{"formula": "Ba2AgP2O8", "sg": "C2/m", "xc": "hybrid DFT (HSE06)", "calculated band gap [eV]": 2.25}
{"formula": "inverse Heusler CoMn2Sb", "xc": "DFT (PBE)", "magnetic moment [μB/atom]": 1.00, "experimental value": "saturation moment per atom 0.98 μB (polycrystal, 5 K, SQUID)"}
{"formula": "InTl3Cl6", "sg": "P21/c", "xc": "hybrid DFT (HSE06)", "calculated least direct gap [eV]": 4.01}
{"formula": "Al3BO6", "sg": "P-1", "xc": "r²SCAN+U", "density [g/cm³]": 3.62}
{"formula": "Ba2BC3N3", "sg": "P21/m", "xc": "DFT (r2SCAN)", "volume [Å³/atom]": 18.6}
{"formula": "CsTlO2", "sg": "R-3m", "xc": "HSE06+D3", "calculated least direct gap [eV]": 2.53, "density [g/cm³]": 8.80, "energy above competing phases [meV/atom]": 9}
{"formula": "MnNaH3", "sg": "P4/mmm", "xc": "r²SCANh", "largest atomic moment [μB]": 3.54, "magnetisation [T]": 0.00, "lead of parallel spins over the best other order [meV per magnetic atom]": -64}
{"formula": "Al5NiTb3", "sg": "P-62m", "xc": "DFT (r2SCAN)", "remark": "4f moments left out", "magnetic moment [μB/atom]": 0.00}
{"formula": "LaGa2", "sg": "P6/mmm", "xc": "DFT (r2SCAN)", "density [g/cm³]": 6.44, "energy above competing phases [meV/atom]": -73, "cohesive energy [eV/atom]": 4.02, "states at Fermi level [per eV per atom]": 0.45}
{"formula": "Mn2SrBaO6", "sg": "Fm-3m", "xc": "DFT (r2SCAN)", "magnetic moment [μB/atom]": 0.00}
{"formula": "HeCoF3", "sg": "P-6", "xc": "r²SCAN+U", "magnetic moment [μB/atom]": 0.00}
{"formula": "cobaltite (cobalt arsenide sulfide)", "xc": "DFT (r2SCAN)", "formation energy [eV/atom]": -0.47}
{"formula": "RhTe3", "sg": "Im-3", "xc": "r²SCAN+rVV10", "formation energy [eV/atom]": -0.18}
{"formula": "Fe5GeB2", "sg": "I4/mcm", "xc": "DFT (r2SCAN)", "volume [Å³/atom]": 10.3}
{"formula": "MgMn", "sg": "Pm-3m", "xc": "DFT (r2SCAN)", "volume [Å³/atom]": 17.8}
{"formula": "PSeS", "sg": "Fdd2", "xc": "hybrid DFT (HSE06)", "calculated band gap [eV]": 2.10}
{"formula": "hexagonal dilithium peroxide", "xc": "QSGW with the vertex", "band gap by QSGW with the vertex [eV]": 6.93, "least direct gap by QSGW with the vertex [eV]": 6.93, "experimental value": "optical gap 3.0 eV (powder, 295 K, UV/Vis diffuse reflectance)"}
{"formula": "AgRhP2S6", "sg": "P-31c", "xc": "DFT (r2SCAN)", "density [g/cm³]": 3.64, "energy above competing phases [meV/atom]": 37, "cohesive energy [eV/atom]": 3.63}
{"formula": "FeMnF6", "sg": "P-1", "xc": "r²SCAN+U", "formation energy [eV/atom]": -2.68}
{"formula": "Ti3PtB4", "sg": "P-6m2", "xc": "DFT (PBE)", "magnetic moment [μB/atom]": 0.00}
{"formula": "AlIr5Sc2B2", "sg": "P4/mbm", "xc": "DFT (PBE)", "magnetic moment [μB/atom]": 0.00}
{"formula": "potassium orthomolybdate", "sg": "Fd-3m", "xc": "DD-r²SCANH with spin-orbit coupling", "calculated band gap [eV]": 8.30}
{"formula": "Tl3VSe2S2", "sg": "Fmm2", "xc": "r²SCAN+rVV10", "magnetic moment [μB/atom]": 0.00}
{"formula": "Li5Mn6N6", "sg": "Pmm2", "xc": "DFT (r2SCAN)", "formation energy [eV/atom]": -0.52}
{"formula": "Ta4EuC4N", "sg": "R3m", "xc": "DFT (r2SCAN)", "magnetic moment [μB/atom]": 0.67}
{"formula": "OsCrSr2O6", "sg": "Fm-3m", "xc": "DFT (r2SCAN)", "largest atomic moment [μB]": 2.20, "magnetisation [T]": 0.00, "lead of parallel spins over the best other order [meV per magnetic atom]": -327, "experimental value": "OsCrSr2O6 (R-3): ordered moment 2.03 μB (for Cr, 2 K, neutron powder diffraction), saturation moment per atom 0.022 μB (polycrystal, 4.5 K, vibrating-sample magnetometry up to 35 T)"}
{"formula": "beta-Fe2O5P", "sg": "I41/amd", "xc": "DFT (PBE)", "bulk modulus [GPa]": 153}
{"formula": "TiMoC2", "sg": "R-3m", "xc": "DFT (PBE)", "bulk modulus [GPa]": 297}
{"formula": "FeK4CsO4", "sg": "I-4", "xc": "DFT (PBE)", "volume [Å³/atom]": 29.2}
{"formula": "La2RbAsS2", "sg": "P-3m1", "xc": "r²SCAN+rVV10", "formation energy [eV/atom]": -2.07}
{"formula": "LiTl2Br3", "sg": "Cmcm", "xc": "r²SCAN+rVV10", "volume [Å³/atom]": 29.7}
{"formula": "diiron trioxide", "sg": "Pnma", "xc": "r²SCAN+U+rVV10", "density [g/cm³]": 4.83, "energy above competing phases [meV/atom]": 57, "experimental value": "Fe2O3 (rhombohedral, R-3c): density 5.2749 g/cm³ (300 K)"}